- monoclinic MgMnO$_5$P (space group C2/c): r²SCAN energy of formation -2.53 eV per atom
- rhombohedral MnHg$_2$TeO$_6$ (space group R-3): r2SCAN+U energy of formation -1.12 eV per atom
- orthorhombic AgF$_2$ (space group Cmce): r2SCAN+rVV10 energy above competing phases -67 meV/atom
- orthorhombic RhMnSi (space group Ima2): r²SCAN energy of formation -0.72 eV per atom
- tetragonal Cu$_3$LiO$_3$ (space group P4/mmm): GGA-PBE volume 10.1 Å³ per atom
- O'3-NiNaO$_2$: r²SCAN (remark: the magnetic order is undecided) largest atomic moment 0.83 μB, magnetisation 0.30 T, lead of parallel spins over the best other order 0.0 meV per magnetic atom [expt.: ordered moment = 1 μB (monoclinic Jahn-Teller distorted layered structure, powder, for Ni, neutron diffraction)]
- monoclinic TaNaCs$_2$Te$_4$ (space group C2): r2SCAN+rVV10 density 4.67 g/cm³, energy above competing phases 37 meV/atom, cohesive energy 3.53 eV/atom
- triclinic Mo$_2$SeI$_2$ (space group P1): r²SCAN density 5.98 g/cm³, energy above competing phases 6 meV/atom, cohesive energy 3.76 eV/atom